First-principles data

1. ordered Sn0.125Si0.875 in R3m, cell parameters taken from GeSi7: PBEsol density of states within about 0.2 eV of the Fermi level 0.106 states/eV per atom
2. ordered Sn0.5Ge0.5O2 in I-4m2, biaxial ε∥ = -1.5%, (100) plane: PBEsol shear modulus (Hill average) 62.40 GPa, Young's modulus (Hill average) 167.4 GPa, energy relative to the unstrained cell 5.849 meV/atom, mean in-plane stress, positive in tension -5.076 GPa, Poisson's ratio (Hill average) 0.342
3. alpha-GeTe in R3m: PBEsol elastic constant C13 25.78 GPa, elastic constant C33 56.41 GPa, elastic constant C44 41.06 GPa, Poisson's ratio (Hill average) 0.199, longitudinal speed of sound in a polycrystal 3.730 km/s, transverse speed of sound in a polycrystal 2.288 km/s; vs expt.: Poisson's ratio = 0.27 (resonant ultrasound spectroscopy at room temperature), longitudinal speed of sound = 3.3 km/s (polycrystal, resonant ultrasound spectroscopy), transverse speed of sound = 1.959 km/s (rhombohedral, ceramic, 300 K, ultrasonic flaw detector)
4. ordered Ga0.5Sc0.5N in R3m: CHGNet 0.3.0 (machine-learned potential) (remark: without LO-TO splitting) top optical phonon 554 cm-1